r2SCAN predicts that the (001) face of tetragonal Ba₆Sb₃O₂ (I4/mmm) has a work function φ of 3.2 eV.

r²SCAN+rVV10 gives a nickel interstitial defect in cubic MgHg₃Te₄ (P4̄3m) a relaxation volume Ω_rel of an interstitial nickel atom of 11.3 Å3 and a change in total magnetization of the cell upon insertion of one Ni atom of 0.07 μB.

r2SCAN gives monoclinic Pd₆Zn₃In (P2₁/m) a compression modulus of 157 GPa.

r²SCAN+rVV10 predicts that rhombohedral TlSbTe₂ (R3̄m) has a V/N of 33 Å³ per atom. Experiment gives TlSbTe2 (R-3m) a volume of 32.93 Å³/atom (diffraction).

r²SCAN+rVV10, against HSE06's band edges predicts that interstitial H in BaErAgSe3 (Cmcm) (remark: 4f levels left out) has a trap depth of the deepest defect level, relative to the nearest band edge of 0.89 eV, a donor level below the CBM of 0.89 eV and an acceptor ionization energy of 1.14 eV.

r2SCAN predicts that trigonal CaRu₂O₆ (P3̄1m) has an elongation of the Wulff shape of 1, a particle flatness (Wulff model) of 1.36, a mean specific surface energy of the Wulff polyhedron of 0.94 J/m², a formation energy at a particle size of 5 nm of -1.558 eV atom⁻¹ and a sphericity of the Wulff shape of 0.91.

r2SCAN gives the (20-1) surface of Y8C5 (C2/m) a specific surface energy of 0.8 J/m².

r2SCAN gives the (112) face of orthorhombic TiIrGe (Pnma) a work function φ of 4.6 eV.

PBEsol predicts that tetragonal Hg₃BeS₄ (I4̄2m) has an E_f of -0.4 eV atom⁻¹.

r2SCAN gives triclinic Ag₁₆Ta₁₅TcO₄₈ (P1) a V/N of 12 Å³ per atom.

r2SCAN predicts that CsCuMnF6 (C2/c) has an E_f of -2.6 eV atom⁻¹.

r2SCAN gives rhombohedral CaGa (R3̄m) a theoretical density of 3.09 g cm⁻³, an E_compound − E_competing phases of 78 meV atom⁻¹, a cohesive energy E_c of 2.92 eV atom⁻¹ and an electronic DOS g(E_F) of 0.39 per eV per atom.

r2SCAN gives the (011̄2) face of rhombohedral Ta₈Ir (R3̄) a work function φ of 4.0 eV.

r²SCAN+U gives tetragonal WMo₂O₆ (P4₂/mnm) a site magnetic moment (max.) of 1.67 μB, a saturation magnetic polarisation J_s of 0.00 T and an energy of the lowest non-ferromagnetic order relative to the ferromagnetic state of -66 meV per magnetic atom.

SCAN predicts that a nitrogen interstitial defect in orthorhombic ZrO₂ (Pca2₁) (remark: may include the filling of a band) has a binding energy for single-N insertion of -4.76 eV.

band alignment in G0W0 (on r²SCAN's bands) gives the (010) face of monoclinic KBiO₂ (C2/c) an IP (G0W0) of 4.95 eV and an EA (G0W0, most stable surface) of 1.64 eV.